Calculations on ordered Mg₀.₅Zn₀.₅O (space group P4/mmm) (+2.4% biaxial strain in the (001) plane) with PET-OMat-S (machine-learned potential) yield a total energy per atom referenced to zero strain of 7.662 meV atom⁻¹ and a mean in-plane normal stress in the tension-positive convention of 4.890 GPa.
With DFT (PBEsol), we obtain for InAlP2 (space group P-4m2) (-3.6% uniaxial strain along [100], other dimensions held) an average nearest-neighbor distance ⟨dNN⟩ of 2.387 Å, a distance from indium to the closest atom in its first coordination shell of 2.495 Å and a longest In–neighbour distance in the first coordination sphere of 2.504 Å.
With DFT (PBEsol), we obtain for TiN (+1% biaxial strain in the (110) plane, other dimensions held) a density of states N(E) averaged over approximately EF ± 0.2 eV of 0.415 states/eV per atom, an average Fermi velocity of 7.127 10⁵ m/s, a Drude ħω_p (rms average over x, y and z) of 7.777 eV, an orientation-averaged ρλ product of 6.046 10⁻¹⁶ Ω m², a total energy per atom referenced to zero strain of 4.099 meV atom⁻¹ and a mean in-plane normal stress in the tension-positive convention of 6.917 GPa. As measured, unstrained TiN (Fm-3m) has a plasma energy of 7 eV.
Calculations on Mo₃HfN₄ (space group P6̄m2) with DFT (PBEsol) yield a minimum optical phonon frequency ω_min at the Γ point (imaginary modes negative) of 80.26 1/cm, a phonon-limited in-plane resistivity ρab at 300 K of 44.49 micro-ohm cm, a phonon-limited resistivity along the c axis at 300 K of 525.5 micro-ohm cm, an electron-phonon coupling constant λ of 1.215 and an electronic MFP λe (T = 300 K) of 2.562 nm.
Calculations on Ca2AsI (space group R-3m) with HSE06@PBE yield a theoretical band-gap energy of 2.25 eV.
Calculations on zircon-type HfSiO₄ with HSE06@PBE yield a theoretical band-gap energy of 7.44 eV. When HfSiO4 (amorphous) is measured, the band gap is 6.0 eV.
Calculations on Na3As-type Na₃Sb (-2% biaxial strain in the (0001) plane) with PBE0@PBE yield a theoretical band-gap energy of 1.68 eV. As measured, Na3Sb (hexagonal, P63/mmc) has a band gap of 1.1 eV (n-type photocathode).
Calculations on rock-salt LiI (+2% uniaxial strain along [001], other dimensions held) with GW (G0W0 from PBE) yield a theoretical minimum vertical band gap of 6.139 eV. Experiment gives unstrained LiI (NaCl structure, Fm-3m) a band gap of 6.1 eV.
With WC, we obtain for zinc-blende CdSe (space group F4̄3m) a theoretical band-gap energy of 0.43 eV. When it is measured, the band gap is 1.7 eV (sphalerite, 300 K, direct).
With PET-MAD-S 1.6 (machine-learned potential), we obtain for Li₂CN₂ (space group I4/mmm) (-3% biaxial strain in the (001) plane) a total energy per atom referenced to zero strain of 4.670 meV atom⁻¹ and a mean in-plane normal stress in the tension-positive convention of -2.246 GPa.
With TPSS, we obtain for ordered Al₀.₅In₀.₅N (space group R3̄m) an atomic volume of 10.6 Å³ per atom.
With HSE06@PBE, we obtain for TaInSr₂O₆ (space group I4/m) a theoretical minimum vertical band gap of 6.148 eV. In the lab, TaInSr2O6 (P21/c) shows a band gap of 3.84 eV (powder, diffuse reflectance).